Simulation summary

Within r²SCAN, EuCoOSe in P63mc is found to have a magnetisation μ0M of 0.62 T and a spin polarization ratio at the Fermi level of 100 %.
Within r2SCAN+U, monoclinic Sr3Cr2O8 in No. 5 is found to have a magnetisation μ0M of 0.13 T. Experiment gives Sr3Cr2O8 (monoclinic, orbitally ordered, C2/c) a saturation moment per atom of 0.1515 μB (single crystal, in a saturating field, 1.5 K, pulsed high-field magnetisation).
Within r²SCAN, orthorhombic Co3Pt5 in No. 65 is found to have a magnetisation μ0M of 0.85 T and a spin polarization ratio at the Fermi level of -42 %.
rhombohedral NbW2Fe9 in No. 166 was studied in r²SCAN, where its magnetisation μ0M equals 1.56 T and its spin polarization ratio at the Fermi level equals 6 %.
Within r2SCAN+rVV10, tetragonal Ba5SbP2 in No. 140 is found to have a magnetisation μ0M of 0.039 T and a spin polarization ratio at the Fermi level of 82 %.
orthorhombic Sr6BiSe4 in No. 63 was studied in r2SCAN+rVV10, where its magnetisation μ0M equals 0.032 T and its spin polarization ratio at the Fermi level equals 27 %.
Within r2SCAN+U+rVV10, rhombohedral RbMn2PuCl8 in No. 155 is found to have a magnetisation μ0M of 0.52 T.
orthorhombic Ti3Co5 in No. 65 was studied in r²SCAN, where its magnetisation μ0M equals 0.59 T and its spin polarization ratio at the Fermi level equals 54 %.